Computed values

Task: estimate the optB88-vdW result for rhombohedral ordered In0.5Ga0.5N in R3m, no. 160.
Answer: cell volume per atom 14.1 A^3/atom

In experiments on Rh (Fm-3m), the volume is 13.75 Å³/atom (diffraction).
Task: estimate the r²SCAN+rVV10 result for Rh in Fm-3m.
Answer: cell volume per atom 13.7 A^3/atom

Q: What does PBEsol give for tetragonal ordered AlP0.5As0.5 in P-4m2, no. 115 (P-4m2-type order, 22% pairs of dissimilar atoms)?
A: The cell volume per atom is 21.7 A^3/atom.

Q: What does PET-OMat-S (machine-learned potential) give for Pt2S2SeTe in Cm (-1% uniaxial strain along [100]) (remark: doubtful: it relaxed to a cell whose proportions differ from the given one's by over 8%)?
A: The cell volume per atom is 21.8 A^3/atom.

Task: estimate the r2SCAN result for SrTiPt2Ga2 in Imm2 (at 0.5 GPa).
Answer: cell volume per atom 19.5 A^3/atom

Q: What does r2SCAN give for trigonal TiMoC in P3m1, no. 156?
A: The cell volume per atom is 12.6 A^3/atom.

Task: estimate the PBE result for YSi2TaO8 in I-4m2 (-2% uniaxial strain along [100]).
Answer: cell volume per atom 11.1 A^3/atom

Task: estimate the PBEsol result for trigonal RuCo2Si6 in P-3m1, no. 164 (under biaxial strain of +2% in the (11-20) plane).
Answer: cell volume per atom 13.5 A^3/atom

Measurements on unstrained BeO (P63mc) find a volume of 6.90 Å³/atom (diffraction).
Q: What does PBEsol give for wurtzite BeO in P63mc (-0.5% biaxial strain in the (0001) plane)?
A: The cell volume per atom is 6.8 A^3/atom.

As measured, MgCl2 (P-3m1) has a volume of 22.68 Å³/atom (diffraction).
Q: What does LDA give for orthorhombic magnesium dichloride (MgCl2) in Cmcm, no. 63?
A: The cell volume per atom is 25.5 A^3/atom.

When unstrained MgTe (P63mc) is measured, the volume is 32.42 Å³/atom (diffraction).
Q: What does r²SCAN+D3(BJ) give for wurtzite magnesium telluride (under biaxial strain of +2.4% in the (0001) plane)?
A: The cell volume per atom is 34.0 A^3/atom.

Q: What does GFN1-xTB (tight binding) give for Si2GeSn in P3m1?
A: The cell volume per atom is 24.5 A^3/atom.

Task: estimate the MACE-MPA-0+D3(BJ) (machine-learned potential) result for trigonal Ga2NAs in P3m1, no. 156 (under biaxial strain of +1.2% in the (0001) plane).
Answer: cell volume per atom 17.0 A^3/atom

Task: estimate the PBEsol result for hexagonal ordered Ti0.5Zr0.5N in P-6m2, no. 187.
Answer: cell volume per atom 10.6 A^3/atom

Q: What does r2SCAN give for tetragonal Ta2Mo2CN3 in P4/mmm, no. 123 (8 GPa)?
A: The cell volume per atom is 10.3 A^3/atom.

Task: estimate the PET-OMat-S (machine-learned potential) result for Y2Sc2Al3N7 in R-3m.
Answer: cell volume per atom 11.1 A^3/atom

Task: estimate the PBE+D3(BJ) result for HfSiO in P4/nmm.
Answer: cell volume per atom 12.8 A^3/atom

In experiments on unstrained PbSe (Fm-3m), the volume is 28.67 Å³/atom (298 K, diffraction).
Task: estimate the PBEsol result for rock salt lead(II) selenide in Fm-3m, no. 225 (under biaxial strain of +1% in the (111) plane).
Answer: cell volume per atom 28.7 A^3/atom

In the lab, unstrained ScPO4 (I41/amd) shows a volume of 10.50 Å³/atom (diffraction).
Q: What does PBEsol give for xenotime-type scandium orthophosphate (under biaxial strain of -1% in the (001) plane)?
A: The cell volume per atom is 10.3 A^3/atom.

Task: estimate the PBE+U result for monoclinic NaLiCoO2 in P21/c, no. 14.
Answer: cell volume per atom 11.6 A^3/atom

Task: estimate the PBE+U result for monoclinic Gd4Co2In5 in P2/m, no. 10.
Answer: cell volume per atom 24.4 A^3/atom

Measurements on Se (P3121) at ambient pressure find a volume of 27.26 Å³/atom (diffraction).
Q: What does PBE+D3(BJ) give for trigonal Se in P3221 (at 1.5 GPa)?
A: The cell volume per atom is 23.2 A^3/atom.

Task: estimate the PBE result for orthorhombic ordered Hf0.5Ti0.5O2 in Pnc2, no. 30 (under biaxial strain of -1.2% in the (001) plane).
Answer: cell volume per atom 11.5 A^3/atom

Q: What does MACE-MPA-0 (machine-learned potential) give for monoclinic Sc3Zn2InO8 in Cm, no. 8 (under biaxial strain of +1.5% in the (010) plane)?
A: The cell volume per atom is 13.1 A^3/atom.